{"compound": "TiSiC2", "space_group": "P3m1", "system": "+2.4% (0001) biaxial strain", "method": "LDA", "hole mass (harmonic mean over directions) [m_e]": 0.366, "energy relative to the unstrained cell [meV/atom]": 11.72, "mean in-plane stress, positive in tension [GPa]": 6.943}
{"compound": "Mn", "space_group": "Fm-3m", "system": "at p = 6 GPa", "method": "PET-OMat-S (machine-learned potential)", "volume [Å³/atom]": 11, "experimental value": "Mn (I-43m) at ambient pressure: volume 12.20 Å³/atom (diffraction)"}
{"compound": "PbSi2C3", "space_group": "Imm2", "system": "+2.4% [010] uniaxial strain, lateral dimensions fixed", "method": "PET-MAD-S 1.6+D3(BJ) (machine-learned potential)", "remark": "without LO-TO splitting", "highest zone-center phonon [cm-1]": 807}
{"compound": "Mn7FeNi8", "space_group": "Fmmm", "system": "-0.5% uniaxial strain along [100]", "method": "PET-OMat-S (machine-learned potential)", "remark": "doubtful: it relaxed to a cell whose proportions differ from the given one's by over 8%", "energy relative to the unstrained cell [meV/atom]": 0.039, "uniaxial stress, positive in tension [GPa]": -0.188}